With PBE0, we obtain for almandine (Fe3Al2Si3O12) a heat of formation of -2.58 eV/atom. Experimentally, it has a formation enthalpy of -5276 kJ/mol (almandine, 298 K).

With SCAN, we obtain for antifluorite potassium selenide (Fm-3m) a heat of formation of -1.28 eV/atom. In the lab, K2Se (Fm-3m) shows a formation enthalpy of -372.6 kJ/mol.

With r2SCAN-L, we obtain for TlAsSe2 (P2_1/c) a heat of formation of -0.30 eV/atom.

Calculations on KSb (P21/c) with optB88-vdW yield a heat of formation of -0.52 eV/atom. In experiments on it, the formation enthalpy is -82.42 kJ/mol (298.15 K, National Bureau of Standards selected value).

Calculations on Ca3Al2Si3O12 garnet with r2SCAN0 yield a heat of formation of -3.37 eV/atom. In the lab, it shows a formation enthalpy of -6646 kJ/mol (298 K).

Calculations on In2BP3O12 (P6_3/m) with vdW-DF-cx yield a heat of formation of -2.16 eV/atom.

With PBE0, we obtain for alpha-manganese(II) sulfide (Fm-3m) a heat of formation of -1.19 eV/atom. As measured, it has a formation enthalpy of -213.8 kJ/mol, or -1.108 eV/atom (alabandite, 298.15 K).

Calculations on defect chalcopyrite zinc gallium selenide with r2SCAN+rVV10 yield a heat of formation of -0.76 eV/atom.

With HSE06, we obtain for spinel ZnGa2O4 (Fd-3m) a heat of formation of -1.89 eV/atom.

With r2SCANh, we obtain for CsBa2SnS4Cl (P2_1/c) a heat of formation of -1.86 eV/atom.

Calculations on A15 Mo3Ga with revPBE yield a heat of formation of -0.15 eV/atom. Measurements on Mo3Ga (Pm-3n) find a formation enthalpy of -66.4 kJ/mol (powder, high-temperature direct synthesis calorimetry).

With r2SCAN+D4, we obtain for PrH2 (Fm-3m) a heat of formation of -0.77 eV/atom. Measurements on PrH2 (Fm-3m) find a formation enthalpy of -208 kJ/mol.

With r2SCAN0, we obtain for rock-salt hafnium nitride (Fm-3m) a heat of formation of -1.87 eV/atom. Experimentally, it has a formation enthalpy of -1.914 eV/atom (NaCl type).

With vdW-DF3-opt2, we obtain for PtCu3 (Pm-3m) a heat of formation of -0.14 eV/atom. Experiment gives PtCu3 (Pm-3m) a formation enthalpy of -43.2 kJ/mol.

Calculations on Zn3As2 (zinc arsenide) (P4_2/nmc) with r2SCAN+D4 yield a heat of formation of -0.21 eV/atom. Experimentally, it has a formation enthalpy of -136 kJ/mol, or -0.282 eV/atom.

Calculations on AlB2-type niobium diboride with vdW-DF-cx yield a heat of formation of -0.77 eV/atom. Measurements on NbB2 (P6/mmm) find a formation enthalpy of -219 kJ/mol (298 K, calorimetry).

Calculations on ScNi2 (Fd-3m) with HSEsol yield a heat of formation of -0.46 eV/atom. Experiment gives it a formation enthalpy of -129 kJ/mol (powder, direct synthesis calorimetry).

With RPBE, we obtain for Mo2S3 (molybdenum sesquisulfide) (P2_1/m) a heat of formation of -0.60 eV/atom. Experiment gives it a formation enthalpy of -102 kcal/mol (298 K).

With vdW-DF2, we obtain for As2O5 (arsenic(V) oxide) (P2_12_12_1) a heat of formation of -1.00 eV/atom. As measured, it has a formation enthalpy of -924.9 kJ/mol.

Calculations on BaSrTi2O6 (Fm-3m) with PBE yield a heat of formation of -3.11 eV/atom.

Calculations on galena (lead(II) sulfide) (Fm-3m) with PET-MAD (a learned potential that was trained on r2SCAN), at its own relaxed structure and not DFT's yield a heat of formation of -0.68 eV/atom. Experiment gives it a formation enthalpy of -100.4 kJ/mol (298 K).

With r2SCAN+rVV10, we obtain for Na3WO4Cl (P4/nmm) a heat of formation of -2.30 eV/atom.

Calculations on hexagonal zinc sulphide with B3LYP yield a heat of formation of -1.02 eV/atom. When ZnS (zincblende, F-43m) is measured, the formation enthalpy is -206 kJ/mol (298.15 K).

With B3LYP, we obtain for calcite-type zinc carbonate a heat of formation of -1.53 eV/atom. Experimentally, ZnCO3 (R-3c) has a formation enthalpy of -812.78 kJ/mol, or -1.6848 eV/atom (smithsonite, 298 K).

Calculations on 1T-titanium disulfide with PBE+D3 yield a heat of formation of -1.34 eV/atom. When it is measured, the formation enthalpy is -407.1 kJ/mol (A (low-temperature solid), 298 K).

With HSE06, we obtain for Ba4Cu3Ge20 (Pm-3n) a heat of formation of -0.29 eV/atom.

Calculations on Cd4P2I3 (Pbca) with r2SCANh yield a heat of formation of -0.49 eV/atom.

Calculations on calcite-type VBO3 (R-3c) with MS2 yield a heat of formation of -2.54 eV/atom.

With r2SCAN+D3, we obtain for type-I clathrate K4Si23 a heat of formation of -0.05 eV/atom.

With HSEsol, we obtain for La2ZrS5 (Pnma) a heat of formation of -2.28 eV/atom.

Calculations on Ga2Sn2S5 (Pna2_1) with PBEsol yield a heat of formation of -0.60 eV/atom.

With HSE06, we obtain for K3Cr2P3S12 (P2_1/c) (remark: it relaxed far from the starting structure) a heat of formation of -0.88 eV/atom.